First-principles data

[DFT (PBEsol)] monoclinic NbLa2LiO6 [P21/c], under biaxial strain of -0.5% in the (001) plane (remark: without LO-TO splitting): highest Γ-point phonon frequency = 708 cm⁻¹
[DFT (PBEsol)] monoclinic La3SbBiAs [C2/c] (remark: without LO-TO splitting): highest Γ-point phonon frequency = 149 cm⁻¹
[SevenNet-0 (machine-learned potential)] tetragonal CdAg2O4 [I41/a] (remark: without LO-TO splitting): highest Γ-point phonon frequency = 580 cm⁻¹
[MACE-MPA-0 (machine-learned potential)] monoclinic Mg2Pb4S3Se3 [C2/m], keeping the Pb4Cd2S3Se3 lattice (remark: without LO-TO splitting): highest Γ-point phonon frequency = 211 cm⁻¹
[DFT (PBEsol)] chalcopyrite CuAlS2 [I-42d], +3% uniaxial strain along [001] (remark: without LO-TO splitting): highest Γ-point phonon frequency = 437 cm⁻¹; vs measured: unstrained CuAlS2 (I-42d): highest zone-centre phonon 446 cm⁻¹ (single crystal, 300 K, Raman scattering)
[BEEF-vdW] monoclinic PbCaSr2Te4 [P2/m], [001] axis strained uniaxially by +1% (remark: without LO-TO splitting): highest Γ-point phonon frequency = 164 cm⁻¹
[DFT (PBEsol)] tetragonal WTi4 [I4/m] (remark: without LO-TO splitting): highest Γ-point phonon frequency = 261 cm⁻¹
[hybrid DFT (HSE06)] orthorhombic ZnAu2CaSr [Imm2] (remark: without LO-TO splitting): highest Γ-point phonon frequency = 154 cm⁻¹
[DFT (r2SCAN)] cubic Ag5Ba [F-43m] (remark: without LO-TO splitting): highest Γ-point phonon frequency = 189 cm⁻¹
[PET-OMat-S (machine-learned potential)] trigonal Zn3Cd2BeTe6 [P3m1] (remark: without LO-TO splitting): highest Γ-point phonon frequency = 456 cm⁻¹
[DFT (PBEsol)] hexagonal In2Ni3Ge [P6/mmm], keeping the Ni3In2Sn lattice (remark: without LO-TO splitting): highest Γ-point phonon frequency = 254 cm⁻¹
[DFT (PBEsol)] monoclinic AlSr2GeP [P21/m] (remark: without LO-TO splitting): highest Γ-point phonon frequency = 350 cm⁻¹
[GFN1-xTB (tight binding)] trigonal SnPb5Se3Te3 [P3m1] (remark: without LO-TO splitting): highest Γ-point phonon frequency = 191 cm⁻¹
[DFT-LDA] SnGe2Si5 [Pmm2] (remark: without LO-TO splitting): highest Γ-point phonon frequency = 466 cm⁻¹
[MACE-MPA-0 (machine-learned potential)] tetragonal Cu4P [I4/m], keeping the Cu4As lattice (remark: without LO-TO splitting): highest Γ-point phonon frequency = 173 cm⁻¹
[hybrid DFT (HSE06)] tetragonal Ag2RhMg3 [P4/mmm] (remark: without LO-TO splitting): highest Γ-point phonon frequency = 316 cm⁻¹